DFT results

- tetragonal AgAlSiSe<sub>4</sub> (I-4, #82): PBEsol formation energy -0.51 eV per atom
- BaSrTl4S4 (P2/m): r²SCAN+rVV10 mean atomic volume 29.9 Å^3/atom
- tetragonal TiFe<sub>2</sub>Cd (P4/mmm, #123): PBEsol (remark: doubtful; without LO-TO splitting) maximum zone-center phonon frequency (no LO-TO splitting) 280 cm-1
- HfSi5N8 (I-4): B3PW91 calculated energy band gap 5.15 eV
- triclinic C<sub>16</sub>H<sub>12</sub>N<sub>2</sub>O<sub>8</sub>PtS<sub>4</sub> (P-1, #2), at 8 GPa: r²SCAN+D3(BJ) (remark: doubtful) reciprocal of the direction-averaged inverse hole effective mass 5.753 m_0
- orthorhombic Ga<sub>2</sub>AlPAs<sub>2</sub> (Imm2, #44): r2SCAN formation energy -0.54 eV per atom
- tetragonal Cs<sub>2</sub>Eu<sub>2</sub>AsSb (P4mm, #99): HSE06 calculated energy band gap 1.55 eV
- As2SSe2 (R-3m), +1.2% uniaxial strain along [11-20]: TM average electron effective mass 0.15 m_0
- rhombohedral HgCdSeTe (R3m, #160), on the lattice of HgZnSeTe: PBEsol average nearest-neighbor distance 2.596 angstrom, average Cd-site bond length (4 nearest neighbors) 2.653 angstrom
- ZrSiS4 (I41/a): SevenNet-l3i5 (machine-learned potential) C<sub>44</sub> 20.15 GPa, VRH Poisson's ratio 0.340, v<sub>L</sub> (polycrystal) 5.987 km/s, aggregate shear-wave velocity V<sub>S</sub> 2.946 km/s, Debye temperature from elastic constants 367.2 K
- orthorhombic lead orthogermanate (Pnma, #62): PBEsol mean atomic volume 16.0 Å^3/atom
- orthorhombic NbSi (Amm2, #38): PBEsol mean atomic volume 15.6 Å^3/atom
- WAlO4 (P-421m): PBEsol mean atomic volume 10.1 Å^3/atom; vs measured: WAlO4 (C2/m): volume = 9.78 Å³/atom (diffraction)
- tetragonal KNa<sub>2</sub>PO<sub>4</sub> (I-42m, #121): MACE-MPA-0 (machine-learned potential) lowest q = 0 optical phonon frequency ν<sub>opt</sub> (minus sign if imaginary) 95.32 cm-1
- tetragonal NbRu<sub>5</sub>Al<sub>4</sub> (P4/mmm, #123), at 3 GPa: PET-OMAD-S (machine-learned potential) mean atomic volume 13.5 Å^3/atom
- orthorhombic Pb<sub>2</sub>Pd<sub>3</sub>O<sub>5</sub> (Cmmm, #65), at 15 GPa: r2SCAN (remark: doubtful) b 20.25 angstrom, cell length c 3.182 angstrom, average Pb-site bond length (8 nearest neighbors) 2.583 angstrom
- rhombohedral AgPSe<sub>2</sub> (R-3m, #166): WC density of states within about 0.2 eV of the Fermi energy 0.200 states/eV per atom, average v<sub>F</sub> 4.896 10⁵ m/s
- orthorhombic Co<sub>5</sub>NiAl<sub>6</sub> (Cmmm, #65): PBEsol formation energy -0.63 eV per atom
- monoclinic ThZrTiO<sub>6</sub> (Cm, #8), +0.8% uniaxial strain along [100]: HSE06 mean atomic volume 13.8 Å^3/atom
- tetragonal Tl<sub>2</sub>TeO<sub>4</sub> (I4/mmm, #139): PBEsol B<sub>0</sub> 58 GPa
- WPtCu (I4mm): r2SCAN mass density 17.25 g cm⁻³, average nearest-neighbor distance 2.621 angstrom, a 3.176 angstrom, cell length c 8.447 angstrom, average Pt-site bond length (14 nearest neighbors) 2.827 angstrom
- orthorhombic Mn<sub>2</sub>Al<sub>3</sub>Ga<sub>3</sub> (C222, #21), +2.4% biaxial strain in the (001) plane: r2SCAN net spin moment 0.62 μB per atom
- tetragonal Au<sub>8</sub>Ag (I4/mmm, #139), +1% uniaxial strain along [110]: HSE06 (remark: doubtful) density of states within about 0.2 eV of the Fermi energy 0.242 states/eV per atom
- tetragonal HgAt<sub>2</sub> (I-42d, #122): LDA Debye temperature from elastic constants 84.85 K